Computed values

Within MS2, Ca2N (R-3m) is found to have a volume of 24 A^3/atom. When it is measured, the volume is 24.02 Å³/atom (298 K, diffraction).
rhombohedral CdMnTi2O6 (cadmium manganese titanium oxide) (R3) was studied in GGA-PBE, where its volume equals 12 A^3/atom.
Within DFT-LDA, trigonal In5GaN6 (indium gallium nitride) (P31m) is found to have a volume of 14 A^3/atom.
Within PBE+U, V7PbO12 (C2/m) is found to have a volume of 11 A^3/atom.
Within PBE+D3(BJ), hexagonal TiSnS2Se2 (P-6m2) (under an applied pressure of 6 GPa) is found to have a volume of 19 A^3/atom.
ReO3-type WO3 (-0.5% isotropic strain within the (001) plane) was studied in r²SCAN, where its volume equals 14 A^3/atom. Experimentally, unstrained WO3 (P21/c) has a volume of 13.24 Å³/atom (diffraction).
monoclinic Ti5C2N3 (C2/m) (+1.5% isotropic strain within the (001) plane) was studied in PET-OMat-S (machine-learned potential), where its volume equals 10 A^3/atom.
trigonal SnCSi2O8 (P3m1) was studied in SevenNet-l3i5 (machine-learned potential), where its volume equals 18 A^3/atom.